Computed values

* Ca3SnPb2Te6 (C2/m, no. 12): GGA-PBEsol E_form -1.00 eV per atom
* BaSr3Pd (Pm-3m, no. 221): PET-OMat-S (machine-learned potential) GH 9.71 GPa, Hill-averaged Young's modulus 24.81 GPa, elastic tensor component C11 34.27 GPa, elastic tensor component C12 10.80 GPa, elastic tensor component C44 8.55 GPa, Poisson's ratio (Voigt–Reuss–Hill average) 0.278
* GeSn4C (Cm, no. 8), at 3 GPa: GGA-PBEsol density of states within about 0.2 eV of the Fermi energy 0.137 states/eV per atom
* In5P3S3 (Pmm2, no. 25): GGA-PBEsol conduction-band effective mass 0.11 m₀
* RbAuTe (P63/mmc, no. 194): HSE cell volume per atom 34.0 Å^3/atom; vs experimental value: volume = 32.81 Å³/atom (diffraction)
* Ag2CS3 (P21/m): r²SCAN crystallographic density Dx 4.283 g/cm3, average nearest-neighbour interatomic distance 1.949 Å, lattice parameter a 4.049 Å, lattice parameter b 11.24 Å, c-axis length 5.590 Å, lattice angle β of the conventional cell 99.27 degrees
* Y3ZrO (Pm-3m): DFT-LDA E_form -1.28 eV per atom
* Zr2FeZn3 (R-3m): WC density of states within about 0.4 eV of the Fermi energy 0.916 states/eV per atom, largest on-site spin moment 1.677 μ_B
* Zr3Pd4P4 (I-42m, no. 121): SCAN density of states within about 0.4 eV of the Fermi energy 0.272 states/eV per atom
* FeCr2S4 (iron chromium sulfide) (C2/m, no. 12), -2.4% equibiaxial strain in (001): r²SCAN distance from S to its farthest first-shell neighbor 2.413 Å, out-of-plane strain normal to (001) 0.979 %
* W3Mo (Immm, no. 71): HISS calculated band gap 0.00 eV
* LaNb2Ru3 (P4/mmm, no. 123), +0.8% equibiaxial strain in (100): SevenNet-0 (machine-learned potential) cell volume per atom 18.1 Å^3/atom
* Ba2SrLa3Ca6 (I4mm, no. 107), +3% (110) biaxial strain, out-of-plane dimension fixed: r²SCAN (remark: without LO-TO splitting) highest optical phonon frequency at Γ 148 cm^-1
* Rb2HOBr (P21/m, no. 11), under uniaxial strain of +1% in the [001] direction: HSE calculated minimum direct band gap 4.981 eV
* SiGe3S4Se4 (P1, no. 1): PET-OMAD-S+D3(BJ) (machine-learned potential) bulk elastic modulus 22 GPa
* L12 Pd3Ag: HSE (remark: without LO-TO splitting) highest optical phonon frequency at Γ 208 cm^-1
* LuMoN3 (Ama2): rev-vdW-DF2 (remark: doubtful: it includes the strain energy of another functional's geometry) E_form -1.06 eV per atom
* BaBe2PAs (I4mm, no. 107): SevenNet-0 (machine-learned potential) (remark: doubtful: it relaxed to a cell whose proportions differ from the given one's by over 8%) minimum optical phonon frequency ω_min at the Γ point (imaginary modes negative) 75.28 cm^-1
* HfNi2B2 (I4/mmm, no. 139): HSE12+SOC density of states within about 0.2 eV of the Fermi energy 0.307 states/eV per atom
* SrNiRuGe2 (I-4m2, no. 119): GGA-PBEsol elastic tensor component C33 100.4 GPa, elastic tensor component C44 67.31 GPa, Poisson's ratio (Voigt–Reuss–Hill average) 0.236, aggregate compressional wave velocity VP 4.787 km s⁻¹, transverse sound velocity vt of the polycrystalline aggregate 2.813 km s⁻¹, Debye temperature from elastic constants 354.4 K
* Mg4SiGe3N8 (P1, no. 1): HSEsol (remark: doubtful: it includes the strain energy of another functional's geometry) mixing energy relative to MgSiN2 and MgGeN2 in the Pna21 structure 3.305 meV atom⁻¹
* L12 Pt3Pb (Pm-3m): BEEF-vdW minimum optical phonon frequency ω_min at the Γ point (imaginary modes negative) 76.10 cm^-1
* Mg2AgInS4 (I-42m, no. 121): r²SCAN static dielectric constant ε0 7.5
* TiMoS2Te2 (P3m1, no. 156): SCAN+rVV10 cell volume per atom 22.3 Å^3/atom